{"compound": "FeRuBi2O6", "space_group": "R3, no. 146", "system": "+2% (0001) biaxial strain", "method": "DFT (PBEsol)", "calculated E_gap [eV]": 0.00}
{"compound": "AlGaScN3", "space_group": "I4mm, no. 107", "system": "uniaxially strained by +1.5% along [110]", "method": "DFT (PBE)", "calculated E_gap [eV]": 0.84}
{"compound": "disodium oxide", "space_group": "Pn-3m, no. 224", "system": "pressure: 2 GPa", "method": "HSEsol", "calculated E_gap [eV]": 1.88}
{"compound": "BaSrTi2O6", "space_group": "Imm2", "method": "hybrid DFT (HSE06)", "calculated E_gap [eV]": 3.47, "experiment": "BaSrTi2O6 (alloy, Pm-3m): band gap 3.46 eV (film, optical absorption edge)"}
{"compound": "Ga3PAs2", "space_group": "P3m1, no. 156", "method": "GW (G0W0 from PBE)", "calculated E_gap [eV]": 1.32}
{"compound": "Ga4Al2P5As", "space_group": "Cm", "system": "-1% biaxial strain in the (001) plane", "method": "HSE06@PBE", "calculated E_gap [eV]": 2.07}
{"compound": "aluminium tantalate", "space_group": "P-4m2, no. 115", "method": "GW (G0W0 from PBE)", "calculated E_gap [eV]": 4.42}
{"compound": "SnPbSrBaO6", "space_group": "I-4, no. 82", "method": "DFT (PBEsol)", "calculated E_gap [eV]": 0.47}
{"compound": "SnTiSr2O6", "space_group": "P4/mcc, no. 124", "method": "PBE0", "calculated E_gap [eV]": 5.06}
{"compound": "ScInN2", "space_group": "P3m1, no. 156", "method": "DFT (PBEsol)", "calculated E_gap [eV]": 1.15}
{"compound": "CaMnAsBi", "space_group": "I4/mmm, no. 139", "system": "+1.5% (001) biaxial strain", "method": "HSE03", "remark": "doubtful: the step to a band edge, which was taken from another method's bands, may not hold here", "calculated E_gap [eV]": 0.34}
{"compound": "Bi7Cs3Se12", "space_group": "Cm, no. 8", "method": "HSE06@PBE", "calculated E_gap [eV]": 1.05}